[SevenNet-0 (machine-learned potential)] KAg3ZnC6N6 (space group P312): average volume per atom = 20.2 Å³ per atom
[PET-OMAD-S (machine-learned potential)] orthorhombic V2HfN2 (space group Immm, No. 71), lattice parameters set to HfTi2N2 values: bulk modulus K = 136 GPa
[HLE16] orthorhombic SnPb3SeTe2S (space group Pmm2, No. 25), Pmm2-ordered, unlike-pair fraction 46% (remark: doubtful: the cell's symmetry or starting geometry may have kept it from a lower structure): theoretical band-gap energy = 1.03 eV
[PET-OMat-S (machine-learned potential)] CuCr2S4 (space group C2/m) (remark: not the ground state): ΔH_f = -0.55 eV per atom
[SCAN] tetragonal Pd2BaSb2 (space group I4/mmm, No. 139), uniaxial strain ε = +1.2% along [100]: average DOS within approximately ±0.2 eV of the Fermi level = 0.404 states/eV per atom
[DFT (PBEsol)] tetragonal Pt2Co2Fe3Mn3 (space group P4mm, No. 99), lattice parameters set to Mn3Fe3Co2Ni2 values (remark: doubtful): average DOS within approximately ±0.2 eV of the Fermi level = 1.271 states/eV per atom, spin polarisation of the electronic states near the Fermi level = 17.86 %, maximum local spin moment = 2.053 μB
[rev-vdW-DF2] monoclinic Ga2Se2S (space group Cm, No. 8), lattice parameters set to Sb2Se2S values (remark: doubtful: a control may not isolate what it is meant to, or may not be quite as described): isotropic shear modulus μ (Hill approximation) = 9.57 GPa, VRH-averaged elastic modulus E = 23.39 GPa
[PBE0] orthorhombic InAg2F5 (space group Cmcm, No. 63): theoretical band-gap energy = 3.64 eV
[GAM] trigonal Ga2AlAs2Bi (space group P3m1, No. 156), lattice parameters set to Ga2AlAs2Sb values: bulk modulus K = 54 GPa
[DFT (r2SCAN)] monoclinic InScLa2O6 (space group P21/c, No. 14): electron effective mass = 0.62 mₑ
[DFT (r2SCAN)] hexagonal Na3Sr3Sb2Bi (space group P-62m, No. 189): Debye temperature from elastic wave velocities = 236.2 K
[DFT (r2SCAN)] tetragonal LuKTe4 (space group P4/nbm, No. 125): ΔH_f = -1.03 eV per atom
[optB86b-vdW+U] cubic ReNiSr2O6 (space group Fm-3m, No. 225): net magnetic moment μ = 0.30 μB/atom
[hybrid DFT (HSE06)] cubic In2Al6N (space group Fm-3m, No. 225) (remark: doubtful: it includes the strain energy of another functional's geometry): ΔH_f = 0.13 eV per atom
[PET-OMAD-S+D3(BJ) (machine-learned potential)] rhombohedral SnTiZrS6 (space group R3, No. 146) (remark: doubtful: it relaxed to a cell whose proportions differ from the given one's by over 8%): average volume per atom = 19.6 Å³ per atom
[MACE-MPA-0 (machine-learned potential)] tetragonal InAgIrMg (space group P-42m, No. 111): average volume per atom = 17.4 Å³ per atom
[hybrid DFT (HSE06)] Ga2SiGeO6 (space group P31m), at 3 GPa: theoretical direct band gap = 4.943 eV, orientationally averaged effective hole mass (harmonic average) = 0.934 mₑ
[SevenNet-l3i5 (machine-learned potential)] MoRhCu4 (space group F-43m): aggregate compressional wave velocity V_P = 5.399 km/s, polycrystalline transverse sound velocity = 2.689 km/s, Debye temperature from elastic wave velocities = 387.1 K
[PET-OMat-S (machine-learned potential)] orthorhombic Pd7Pt3 (space group Amm2, No. 38): bulk modulus K = 185 GPa
[rVV10] triclinic C14H12N2S4 (space group P-1, No. 2), under 2 GPa (remark: without LO-TO splitting): highest-frequency Γ mode without LO–TO splitting = 3156 cm⁻¹
[PET-OMat-S (machine-learned potential)] hexagonal Ga2La (space group P6/mmm, No. 191), uniaxial strain ε = -1% along [1-100] (remark: without LO-TO splitting): highest-frequency Γ mode without LO–TO splitting = 239 cm⁻¹
[DFT (r2SCAN)] Cu3Au-type SnNi3, -0.5% equibiaxial strain in (001): average volume per atom = 12.5 Å³ per atom; vs expt.: unstrained SnNi3 (Pm-3m): volume = 13.03 Å³/atom (diffraction)
[hybrid DFT (HSE06)] NaMnAsO4 (space group I-4), spins up-up-down: theoretical band-gap energy = 3.43 eV
[DFT (r2SCAN)] infinite-layer nickelate NiGdO2: average DOS within approximately ±0.2 eV of the Fermi level = 0.119 states/eV per atom, spin polarisation of the electronic states near the Fermi level = 71.89 %, isotropic shear modulus μ (Hill approximation) = 78.02 GPa, VRH-averaged elastic modulus E = 203.2 GPa, elastic stiffness c11 = 372.5 GPa, elastic stiffness c12 = 146.6 GPa